First-principles data

PBE+U predicts that cubic Ca<sub>2</sub>GaVO<sub>6</sub> [Fm-3m] has an atomic volume of 11.3 Å³/atom.
SevenNet-0 (machine-learned potential) gives 15R-ZnS [R3m] (uniaxially strained by -1% along [1-100]) an atomic volume of 20.2 Å³/atom. Measurements on unstrained ZnS (15-layer polytype, R3m) find a volume of 19.85 Å³/atom (diffraction).
r²SCAN predicts that TaSbO5 [Amm2] (remark: doubtful: it includes the strain energy of another functional's geometry) has a ΔE<sub>f</sub> of -2.23 eV per atom.
SCAN predicts that hexagonal ordered Pd<sub>2</sub>Ge<sub>0.5</sub>Si<sub>0.5</sub> [P-6m2] (at 2.5 GPa) has a D(E) averaged from about 0.2 eV below to about 0.2 eV above E<sub>F</sub> of 0.423 states/eV per atom.